Calculated properties

Crystal, Symmetry, System, Method, Remark, Result, expt.
cubic Ti (titanium), "Fm-3m, No. 225", "In_Ti, 1 in 27", PBE, -, a-axis lattice constant 4.121 angstrom; average bond length at the dopant site (12 nearest neighbors) 2.974 angstrom; ΔV_atom/V_atom 1.202 %, -
trigonal ordered SnSe₀.₅S₁.₅, "P-3m1, No. 164", "nanosheet, 1 layer", LDA, -, calculated E_g (direct) 1.144 eV, -
monoclinic ordered GaSe₀.₈₇₅S₀.₁₂₅, "Cm, No. 8", "nanosheet, 2 layers", HSE06@PBE, doubtful, ionization energy 5.97 eV, -
2H-WSSe, "P6₃mc, No. 186", "nanosheet, 3 layers", r2SCAN+rVV10, -, hole effective mass m_h* harmonically averaged over directions 1.134 m_e, -
α-calcium, -, -, MACE-MPA-0 (machine-learned potential), -, Hill-averaged shear modulus G_H 6.52 GPa; Young's modulus (Voigt–Reuss–Hill average) 17.26 GPa; C11 17.83 GPa; C12 15.45 GPa; C44 16.47 GPa; ν_H 0.323, "shear modulus 7.5 GPa (fcc), Young's modulus 19.6 GPa (fcc, 300 K, annealed), C11 27.8 GPa (inelastic neutron scattering), C12 18 GPa, C44 16.3 GPa (inelastic neutron scattering), Poisson's ratio 0.31 (fcc, polycrystal, derived from measured elastic moduli)"
IrPtAl2, P4/mmm, "neutral Al-on-Pt antisite, 32-atom cell, from the pure elements", LDA, doubtful: it includes the strain energy of another functional's geometry, defect formation energy 1.85 eV, -
rhombohedral GaInS₃, "R-3, No. 148", -, PBEsol, doubtful, one-third of the trace of the high-frequency dielectric tensor 10.28; mean long-wavelength refractive index 3.206, -
monoclinic SbVSe₄, "P2/m, No. 10", -, PBE+D3(BJ), -, atomic volume 22.5 Å^3/atom, -
monoclinic HgAlInSe₄, "C2, No. 5", -, PBE+D3, doubtful: it includes the strain energy of another functional's geometry, formation energy referenced to the I-4 phases of HgIn₂Se₄ and HgAl₂Se₄ 1.305 meV atom⁻¹, -
orthorhombic Y₂Sc₃N₅ (0 1 0), "Immm, No. 71", 9.3 Å film, PBEsol, -, avg. NN distance r_NN 2.220 angstrom; film thickness (nucleus to nucleus) 7.131 angstrom; minimum nearest-neighbour distance 2.148 angstrom, -
monoclinic GeSiN₂O (0 0 1), "P2₁, No. 4", 14.4 Å film, PBEsol, -, conduction band minimum below the vacuum level 3.78 eV, -
NiFe, -, "(110)-oriented film, about 9 Å thick ({100} on the underlying cubic axes)", PBE, -, electronic DOS in a window of about ±0.2 eV centered on the Fermi energy 0.920 states/eV per atom; near-E_F spin polarization -61.85 %; largest atomic spin magnetic moment 2.946 Bohr magnetons, -
tetragonal LaRh₂As₂ (1 0 0), "P4/nmm, No. 129", 6.5 Å film, WC, doubtful: it includes the strain energy of another functional's geometry, E_surf 1.29 J m-2, -
orthorhombic GaAlPAs, "Pmm2, No. 25", "neutral Va_As, 32-atom cell, from the pure elements", LDA, doubtful: it includes the strain energy of another functional's geometry, defect formation energy 3.65 eV, -
L10 NiPt, P4/mmm, "(110) surface, 9.6 Å film", MEAM (force field), -, E_surf 2.18 J m-2, -
rhombohedral ZnSiN₂ (zinc silicon nitride), "R3m, No. 160", -, PBEsol, -, m_e* 0.23 m_e, -
trigonal In₅AlN₆, "P3m1, No. 156", "neutral Va_In (site 1 of 5), 36-atom cell, from the pure elements", PBE, doubtful: it includes the strain energy of another functional's geometry, defect formation energy 5.94 eV, -
CoCuGe2, Pmn21, "(100) surface, 5.3 Å film", PBE, -, E_surf 1.23 J m-2, -
m-zirconia (0 0 1), -, 10.6 Å film, SevenNet-0 (machine-learned potential), "doubtful: the cells may differ in a second way, such as a distortion that only some of them made, so their differences needn't come from the stated change", E_surf 1.25 J m-2, "ZrO2 (monoclinic, P21/c): mean surface energy 2.9 J/m² (surface enthalpy, hydrated surface, averaged over facets, calorimetry on nanoparticles)"
Li2CaSi, P4/mmm, -, PBE, doubtful, electronic DOS in a window of about ±0.2 eV centered on the Fermi energy 0.693 states/eV per atom, -
orthorhombic Sn₃WO₈, "Immm, No. 71", -, r²SCAN, -, heat of formation -1.84 eV/atom, -
H-LaBO3, P21/m, "(010) surface, 5.1 Å film", HSE06+D3(BJ), -, ionization energy 7.64 eV, -
TiS2, P-3m1, -, r²SCAN, -, electronic DOS in a window of about ±0.2 eV centered on the Fermi energy 0.101 states/eV per atom, -
LiScBiNbO6, Pm, -, PBEsol, doubtful, hole effective mass m_h* harmonically averaged over directions 1.633 m_e, -